{"formula": "ordered Ge0.5Si0.5O2", "sg": "Cm", "case": "B substituting for Ge (BGe), 16.7% B", "xc": "r²SCAN", "unit-cell parameter a [Å]": 9.710, "cell length b [Å]": 10.08, "c-axis lattice parameter [Å]": 5.041, "average bond length at the dopant site (4 nearest neighbors) [Å]": 1.462, "ΔV/V (per-atom volumes) [%]": -4.420}
{"formula": "orpiment (As2S3)", "case": "Sb substituting for S (SbS) (site 1 of 3), 1 in 24", "xc": "r2SCAN+D3(BJ)", "total spin moment per cell [Bohr magnetons]": 1, "maximum atom-resolved spin moment [Bohr magnetons]": 0.359}
{"formula": "GdRuO4", "sg": "P2_1/c", "case": "(001)-oriented surface, 7.2 Å film", "xc": "SevenNet-l3i5 (machine-learned potential)", "remark": "not the ground state", "surface energy [J/m2]": 0.9}
{"formula": "La2InBi5", "sg": "Cmmm", "case": "Ag substituting for In (AgIn), 1 in 4", "xc": "GGA-PBEsol", "N(E) within ~0.4 eV of EF [states/eV per atom]": 0.601}
{"formula": "YSc2Hf3C5N", "sg": "P1", "xc": "DFT-LDA", "remark": "doubtful: it includes the strain energy of another functional's geometry", "mixing energy relative to YSc2Hf3N6 and YSc2Hf3C6 in the C2/m structure [meV atom⁻¹]": -31.44}
{"formula": "MoW2Al3O12", "sg": "C2/m", "xc": "CHGNet 0.3.0 (machine-learned potential)", "bulk modulus [GPa]": 165}
{"formula": "TiV2NbO8", "sg": "Cmm2", "case": "W substituting for Nb (W_Nb), 1 in 4", "xc": "GGA-PBEsol", "energy of substitution [eV]": 1.9}
{"formula": "Sr3Pd7In2", "sg": "R-3m", "case": "Na substituting for Sr (NaSr) (20-fold site), 1 in 12", "xc": "GGA-PBEsol", "energy of substitution [eV]": 0.9}
{"formula": "Rb2ZrClBr5", "sg": "I4mm", "case": "S substituting for Cl, 1 in 4", "xc": "GGA-PBEsol", "remark": "doubtful: the cell's symmetry or starting geometry may have kept it from a lower structure", "energy of substitution [eV]": 3.0}
{"formula": "BaZnO2", "sg": "Cmcm", "case": "neutral O self-interstitial (O_i), 32-atom cell", "xc": "r²SCAN", "largest displacement magnitude among host-lattice atoms [Å]": 0.711}
{"formula": "Pd3Se", "sg": "I-4", "case": "(100)-oriented surface, 12.6 Å film", "xc": "r²SCAN", "remark": "doubtful: the cells may differ in a second way, such as a distortion that only some of them made, so their differences needn't come from the stated change", "N(E) within ~0.2 eV of EF [states/eV per atom]": 0.678}
{"formula": "TlHClBr", "sg": "Cm", "xc": "r²SCAN", "computed E_gap [eV]": 3.7}
{"formula": "SrAuAs", "sg": "P6_3/mmc", "case": "(11-20)-oriented surface, 4.5 Å film", "xc": "TM", "CBM depth below vacuum [eV]": 3.0}
{"formula": "ScRhAu2", "sg": "P4/mmm", "case": "Hf substituting for Sc (HfSc), 1 in 8", "xc": "GGA-PBEsol", "energy of substitution [eV]": 0.6}
{"formula": "Sc2Au3Ag", "case": "film, in (110) orientation,, about 12 Å thick, with Zn for the outermost Ag", "xc": "SG4", "work function Φ [eV]": 4.1}
{"formula": "TaNbAs2Se2", "sg": "C2/c", "xc": "vdW-DF-cx", "formation energy from the elements [eV/atom]": -0.6}
{"formula": "NbPd", "sg": "P4/mmm", "xc": "SCAN+rVV10", "formation energy from the elements [eV/atom]": -0.4}
{"formula": "HfSHBr", "case": "Nb substituting for Hf (NbHf) in a sheet, 1 in 9", "xc": "TASK", "total spin moment per cell [Bohr magnetons]": 1, "maximum atom-resolved spin moment [Bohr magnetons]": 0.799}
{"formula": "Hf5RuRh4", "case": "film, in (110) orientation,, about 9 Å thick", "xc": "HISS", "computed E_gap [eV]": 0.0}
{"formula": "LiSn3BiTe5", "sg": "R3m", "case": "(11-20)-oriented surface, 8.8 Å film", "xc": "N12", "remark": "doubtful: it includes the strain energy of another functional's geometry", "surface energy [J/m2]": 0.2}
{"formula": "La4InGe", "sg": "P2_1/m", "case": "neutral La vacancy (VLa) (next to 2 Ge and 1 In), 24-atom cell", "xc": "HSE", "N(E) within ~0.4 eV of EF [states/eV per atom]": 0.813}
{"formula": "MgAgZn2", "sg": "I-4m2", "case": "neutral Zn-on-Ag antisite defect (ZnAg), 32-atom cell, from the pure elements", "xc": "GGA-PBEsol", "defect formation enthalpy ΔHf [eV]": 0.4}
{"formula": "orthorhombic LuFeO3", "sg": "Pnma", "case": "(100) surface, 5.5 Å film", "xc": "HSE12s", "computed E_gap [eV]": 3.5, "experiment": "LuFeO3 (Pnma): optical gap 2.06 eV (taking the gap as direct, at an unstated temperature, from a Tauc plot of absorbance, on a powder)"}
{"formula": "Y2Pd3RhGe4", "sg": "P-4m2", "case": "neutral Pd-on-Ge antisite defect (PdGe) (site 2 of 3), 40-atom cell, from the pure elements", "xc": "HSE", "remark": "doubtful: it includes the strain energy of another functional's geometry", "defect formation enthalpy ΔHf [eV]": -0.4}